| Crystal | Symmetry | System | Functional | Result | expt. |
|---|---|---|---|---|---|
| Ir2Sb3As3 | R-3 | temperature: 300, grain: 50 | Boltzmann equation in PET-MAD, on a structure that the potential relaxed and DFT didn't | relative coherence contribution to the lattice thermal conductivity at 300 K (BTE, machine-learned potential) 1.39 %; four-phonon scattering fraction for heat-carrying phonons at 300 K (BTE, MLIP) 3.0 %; phonon mean free path at 50% cumulative lattice thermal conductivity at 300 K (BTE, machine-learning potential) 194.8 nm; aa component of the lattice thermal conductivity tensor at 300 K (phonon Boltzmann equation, ML interatomic potential) 13.23 W/(m K); lattice thermal conductivity κb at 300 K from BTE calculations with an ML potential 13.23 W/(m K); lattice thermal conductivity along [001] at 300 K obtained by solving the BTE with MLIP force constants 14.43 W/(m K) | - |
| TbScSe2 | Fd-3m | - | r²SCAN | density ρ 6.79 g/cc; energy relative to competing phases 26 meV per atom; Fermi-level density of states 0.57 per eV per atom | - |
| PaBO₄ | I4₁/amd, tetragonal | temperature: 300 | Boltzmann equation in r²SCAN | orientationally averaged κ_lat at 300 K from r2SCAN 12.5 W/(m K); lattice thermal conductivity along the least conductive direction at 300 K (BTE, r2SCAN) 11.19 W/(m K); ratio of maximum to minimum directional lattice thermal conductivity at 300 K from the Boltzmann transport equation with the r2SCAN functional 1.34; ⟨Γ/ω⟩ (phonon BTE, r2SCAN, 300 K) 1.15 %; r2SCAN BTE coherent share of κ_lat at 300 K 3.06 % | - |
| Mg₁₂HfV₄O₁₈ | P2/m, monoclinic | - | r²SCANh | computed E_gap 1.51 eV | - |
| LaSiAsPH | Pca2₁, orthorhombic | temperature: 300 | Boltzmann equation in PET-MAD, on a structure that the potential relaxed and DFT didn't | relative coherence contribution to the lattice thermal conductivity at 300 K (BTE, machine-learned potential) 1.52 %; four-phonon scattering fraction for heat-carrying phonons at 300 K (BTE, MLIP) 8.7 %; phonon mean free path at 50% cumulative lattice thermal conductivity at 300 K (BTE, machine-learning potential) 31.2 nm; aa component of the lattice thermal conductivity tensor at 300 K (phonon Boltzmann equation, ML interatomic potential) 7.11 W/(m K); lattice thermal conductivity κb at 300 K from BTE calculations with an ML potential 3.04 W/(m K); lattice thermal conductivity along [001] at 300 K obtained by solving the BTE with MLIP force constants 10.01 W/(m K) | - |
| ScZr₂C₃ | C2/m, monoclinic | - | r²SCAN | shear modulus 136 GPa; tensile modulus 335 GPa | - |
| GeAs2Te4 | R-3m | - | HSE06 | computed minimum vertical gap between the valence and conduction bands 0.68 eV | - |
| PdZn₃ | I4/mmm, tetragonal | (110) surface | r²SCAN | surface energy 1.33 J/m² | - |
| RuPtAl₂ | P4/mmm, tetragonal | - | r²SCAN | V/N 13.6 Å^3/atom | - |
| LaBiO2Se | Cmcm | (130) surface | r²SCAN | ionization potential (IP) 4.80 eV | - |
| ErPd₂In | Fm-3m, cubic | - | r²SCAN+rVV10 | V/N 18.5 Å^3/atom | volume 18.63 Å³/atom (diffraction) |
| CsCuO | Cmcm, orthorhombic | temperature: 300, bands: hse06, carriers: holes, doping: 19 | phonons at Γ and the response to a field (r²SCAN+U) | AMSET input static dielectric constant ε0 8.9; effective polar-optical-phonon (POP) energy 16 meV | - |
| Cu(BF₄)F | P2₁/c, monoclinic | - | r²SCAN | enthalpy of formation -2.51 eV atom⁻¹ | - |
| V2Au3N | P-3m1 | - | GGA-PBEsol | V/N 13.6 Å^3/atom | - |
| Tb₂O(SeO₃)₂ | P4₂/ncm, tetragonal | - | r²SCAN | enthalpy of formation -2.35 eV atom⁻¹ | - |
| Si2O3Br2 | C2 | - | HSE06 | computed E_gap 5.92 eV | - |
| HfSe | P4/nmm, tetragonal | - | r²SCAN+D4 | shear modulus 45 GPa; tensile modulus 113 GPa | - |
| GeSi | Pnma | - | r²SCAN+rVV10 | K0 87 GPa | - |
| Au3Sn | Pmmn | - | r²SCAN+rVV10 | computed E_gap 0.00 eV | - |
| LaIrSi₃ | I4mm, tetragonal | (100) surface | r²SCAN | surface energy 1.30 J/m² | - |
| Sc₃In₂Te₆ | C2/m, monoclinic | - | r²SCAN+rVV10 | shear modulus 23 GPa; tensile modulus 58 GPa | - |
| AgCd₂GaPo₄ | Pmn2₁, orthorhombic | - | r²SCAN | K0 37 GPa | - |
| BiSbS₃ | R3m, rhombohedral | - | r²SCAN | density ρ 5.38 g/cc; energy relative to competing phases 59 meV per atom; energy of cohesion 3.04 eV atom⁻¹ | - |
| Li₂Hg | P6₂22, hexagonal | (10-10) surface | r²SCAN | E_vac − EF 3.17 eV | - |